1. tetragonal potassium pentafluorotellurate in I4mm, #107: PBE0 net spin moment 0.00 μ_B/atom
2. CaCuSc(CN2)3 in P63: r²SCANh enthalpy of formation -0.65 eV/atom
3. orthorhombic CuHgSbSe<sub>3</sub> in Cmc2<sub>1</sub>, #36: r²SCAN+rVV10 mass density 6.74 g/cc, energy above the convex hull of competing phases 73 meV atom⁻¹, cohesive energy 2.81 eV/atom
4. trigonal LiCrVCl<sub>6</sub> in P-31c, #163: PBE calculated lowest direct bandgap 0.13 eV
5. Mg4Sb2O9 in P-3c1: r2SCAN mass density 4.98 g/cc, energy above the convex hull of competing phases -13 meV atom⁻¹, cohesive energy 4.87 eV/atom
6. monoclinic lithium metaborate in Cc, #9: PBE0 E<sub>g</sub>^PBE0 10.91 eV [lab value: LiBO2 (P21/c): optical gap = 7.56 eV (vacuum-UV transmission cutoff)]
7. tetragonal Eu<sub>2</sub>AlSiO<sub>6</sub> in I4/mmm, #139: r2SCAN shear elastic modulus 139 GPa, elastic modulus 346 GPa
8. Li2GdGaSe4 in I-42m: r²SCAN+rVV10 maximum atomic magnetic moment μ<sub>max</sub> 7.02 μ_B, net magnetization 0.00 T, lowest energy among non-FM spin configurations, referenced to FM -4 meV per magnetic atom
9. trigonal KSeO<sub>3</sub> in P321, #150: r2SCAN atomic volume 19.9 Å³ per atom
10. cubic CsRbZrF<sub>6</sub> in F-43m, #216: r2SCAN atomic volume 23.8 Å³ per atom
11. trigonal Ga<sub>4</sub>As<sub>2</sub>O<sub>9</sub> in P321, #150: r²SCAN+rVV10 incompressibility 63 GPa
12. orthorhombic SrFe<sub>2</sub>OSe<sub>2</sub> in Pmmn, #59: r2SCAN shear elastic modulus 28 GPa, elastic modulus 72 GPa
13. hexagonal Pa<sub>3</sub>TaSb<sub>5</sub> in P6<sub>3</sub>/mcm, #193: r²SCAN+rVV10 atomic volume 24.7 Å³ per atom
14. PN2H in C2: HSE06 calculated energy band gap 5.39 eV
15. monoclinic PbSnS<sub>3</sub> in C2/m, #12: G0W0 with spin-orbit coupling calculated energy band gap 1.72 eV [lab value: PbSnS3 (orthorhombic, Pnma): band gap = 1.05 eV]
16. tetragonal NaHfTaWO<sub>8</sub> in I-4, #82: r2SCAN mass density 8.39 g/cc, energy above the convex hull of competing phases 80 meV atom⁻¹, cohesive energy 6.70 eV/atom
17. triclinic CoRhF<sub>6</sub> in P-1, #2: r²SCAN+U maximum atomic magnetic moment μ<sub>max</sub> 2.71 μ_B, net magnetization 0.48 T, lowest energy among non-FM spin configurations, referenced to FM 2.6 meV per magnetic atom
18. tetragonal Ni<sub>4</sub>CuZnSi<sub>2</sub> in P4/mmm, #123: r2SCAN incompressibility 208 GPa
19. orthorhombic NaSnPS in I2<sub>1</sub>2<sub>1</sub>2<sub>1</sub>, #24: r²SCAN+rVV10 net spin moment 0.00 μ_B/atom
20. CsPt2Te3 in R-3m: a Pourbaix diagram (r²SCAN+rVV10, with tabulated energies of ions and oxides) highest atomic fraction in aqueous or gaseous species (excluding O and H atoms) at pH 1 over the potential range −0.7 to 0.7 V 67 %, volume ratio of oxygen-containing solid products to the parent phase at its least stable potential between −0.7 and 0.7 V at pH 1 0.0, max. ΔG<sub>pbx</sub> (pH 1, −0.7 to 0.7 V) 0.55 eV/atom
21. trigonal Li<sub>2</sub>MnTeO<sub>6</sub> in P-31c, #163: r²SCAN+U atomic volume 10.3 Å³ per atom
22. Mn3CrO8 in P-3m1: r²SCAN+rVV10 maximum atomic magnetic moment μ<sub>max</sub> 2.42 μ_B, net magnetization 0.11 T
23. rhombohedral TlScTe<sub>2</sub> in R-3m, #166: PBE net spin moment 0.00 μ_B/atom
24. orthorhombic lead bromide iodide in Pnma, #62: r²SCAN+rVV10 enthalpy of formation -0.90 eV/atom